r2SCAN meta-GGA predicts that Hf4Ta4GeSi8As3SeS3 in P4mm has a volume of 17 Å³ per atom.
r2SCAN+U+rVV10 predicts that Ni(NO3)2 in P-1 has a volume of 12 Å³ per atom. When Ni(NO3)2 (Pa-3) is measured, the volume is 10.85 Å³/atom (diffraction).
r2SCAN meta-GGA predicts that NdScGe in I4/mmm has a volume of 25 Å³ per atom.
r2SCAN meta-GGA predicts that CsPrO2 in P6_3/mmc has a volume of 21 Å³ per atom.
r2SCAN+rVV10 gives LiPd2Al in I4/mmm a volume of 13 Å³ per atom.
r2SCAN meta-GGA gives AgAu2ScGa2O6 in C2/m a volume of 13 Å³ per atom.
r2SCAN+rVV10 predicts that Ni7AuGa16S32 in C2/m has a volume of 20 Å³ per atom.
r2SCAN meta-GGA predicts that CaFeB4 in Pbam has a volume of 9 Å³ per atom.
r2SCAN+U predicts that AgVO4 in C2/c has a volume of 16 Å³ per atom.
r2SCAN meta-GGA gives GeAs (germanium monoarsenide) in Cmce a volume of 28 Å³ per atom.
r2SCAN+rVV10 predicts that LiNO3 in R-3 has a volume of 11 Å³ per atom.
r2SCAN meta-GGA gives Ti4C3Bi in C2/m a volume of 14 Å³ per atom.